Computed values

C8H5NiS5 (P2_1), at 3 GPa by HSE06+D3(BJ) => largest spin moment on one atom 0.508 μB
wolframite-type NiMoO4, spins up-up-down by DFT (PBEsol) => largest spin moment on one atom 1.405 μB, energy relative to the parallel start -41.98 meV per Ni atom; vs measured: NiMoO4 (C2/m): ordered moment 1.62 μB (for Ni, 1.5 K, neutron powder diffraction)
CsOsF6 (R-3m) by r2SCAN+SOC => largest spin moment on one atom 2.218 μB, largest orbital moment on one atom, in size 0.105 μB
CaFe7O12 (Im-3) by HSE06 hybrid DFT (remark: not the ground state; doubtful: the run may have ended in a false, metastable or unconverged electronic or spin state) => largest spin moment on one atom 2.852 μB
CaRuPb2O6 (R-3), R-3 order with 57% unlike pairs by HSE06 hybrid DFT => largest spin moment on one atom 1.544 μB
SrVF6 (R-3m), spins alternating (10-11) planes by B3LYP => largest spin moment on one atom 0.944 μB
Mn2Cl2BrI (R3m), +0.5% uniaxial strain along [0001] by HSE06 hybrid DFT => largest spin moment on one atom 4.582 μB
NdPd2Pb2 (I4/mmm) by DFT (PBEsol) (remark: not the ground state) => largest spin moment on one atom 3.253 μB
SnB2VO6 (R-3), -2.4% uniaxial strain along [0001] by LDA+U => largest spin moment on one atom 1.017 μB
PbFeC2O6 (R-3m) by HSE06 hybrid DFT => largest spin moment on one atom 3.700 μB
YUO4 (P4/mmm), +0.8% biaxial strain in the (001) plane by HSE06 hybrid DFT => largest spin moment on one atom 0.988 μB
TlCrF6 (R-3) by HSE06 hybrid DFT => largest spin moment on one atom 2.562 μB
PuPd2Si2 (I4/mmm), +2.4% biaxial strain in the (110) plane by DFT (PBEsol) (remark: doubtful: the result may have an error that comes from the set-up or the analysis) => largest spin moment on one atom 4.846 μB
Ba2LaRuO6 (P-1) by HLE17 => largest spin moment on one atom 2.139 μB; vs measured: ordered moment 1.96 μB (powder, for Ru, neutron diffraction)
Na2Mn3Cl8 (R-3m), spins up-up-down by AM05 => largest spin moment on one atom 4.482 μB, energy relative to the parallel start -10.94 meV per Mn atom
CoIn2TiO6 (R3), +2.25% biaxial strain in the (0001) plane by HSE06 hybrid DFT => largest spin moment on one atom 2.705 μB
NaMnPO5 (P-1), +4.5% shear strain between [001] and [010] by mBJ => largest spin moment on one atom 2.399 μB
MnCN2 (P63/mmc) by PBEsol+SOC (remark: not the ground state) => largest spin moment on one atom 4.409 μB, largest orbital moment on one atom, in size 0.000 μB
Mn3WO6 (R-3), -1.5% uniaxial strain along [11-20] by HSE06 hybrid DFT (remark: not the ground state) => largest spin moment on one atom 4.562 μB; vs measured: unstrained Mn3WO6 (Ni3TeO6-type, R3): ordered moment 4.4 μB (for Mn, 5 K, neutron powder diffraction)
CsPuCO5 (P6_3/mmc) by HISS => largest spin moment on one atom 2.457 μB
MgNiSn2O6 (R3) by DFT (PBEsol) => largest spin moment on one atom 1.570 μB
Ba2OsBiO6 (R-3) by PBEsol+SOC => largest spin moment on one atom 1.733 μB, largest orbital moment on one atom, in size 0.142 μB
Cs2LiCoF6 (P-3m1) by DFT (PBEsol) => largest spin moment on one atom 3.055 μB
CrCoF6 (R-3) by r2SCAN meta-GGA => largest spin moment on one atom 3.059 μB